Computed values

K2PbHfTe4 (P2/m, No. 10)
functional: r2SCAN
density: 5.725 g/cm³
mean distance to the nearest neighbour: 3.111 Å
lattice constant a: 7.926 Å
lattice constant b: 4.404 Å
lattice constant c: 8.448 Å
β of the conventional cell: 106.6 °

InGaBP3 (Cm)
functional: HSE06
calculated smallest direct gap: 1.454 eV
hole mass (harmonic mean over directions): 0.249 m_e

cadmium silicon phosphide (CdSiP2) (I-42d, No. 122), -1% biaxial strain in the (100) plane
functional: r²SCAN+D3(BJ)
calculated band gap: 1.54 eV
experiment: CdSiP2 (chalcopyrite, I-42d): band gap 2.21 eV (300 K, pseudodirect, undoped)

potassium aluminate (KAlO2) (P6_3/mmc, No. 194)
functional: r²SCAN+D3(BJ)-ATM
static dielectric constant: 8.9

V4S5Te3 (P3m1)
functional: r²SCAN+D3(BJ)
formation energy: -0.81 eV per atom

Sr3BPO3 (P6_3/mmc, No. 194)
functional: r2SCAN
volume: 19.1 Å³ per atom
experiment: volume 19.02 Å³/atom (diffraction)

YCr2SiP (I4mm, No. 107)
functional: r2SCAN
remark: not the ground state
volume: 16.1 Å³ per atom

Ag2InGaSe4 (I-4, No. 82)
functional: PBEsol
shear modulus (Hill average): 16.32 GPa
Young's modulus (Hill average): 44.71 GPa
elastic constant C11: 71.84 GPa
elastic constant C12: 51.10 GPa
elastic constant C13: 50.33 GPa
elastic constant C33: 67.82 GPa

Na2TlPSe4 (I-42m)
functional: HSE06
volume: 28.8 Å³ per atom

CsNa2BiBr6 (R3, No. 146), -2.4% biaxial strain in the (0001) plane
functional: WC
volume: 34.4 Å³ per atom

GaAl2B2P5 (R3m), on the lattice of GaAl2B2As5
functional: r2SCAN
lowest optical phonon at the zone centre (negative if imaginary): 78.53 cm⁻¹

CsHSe (P21/m)
functional: PBEsol
volume: 32.3 Å³ per atom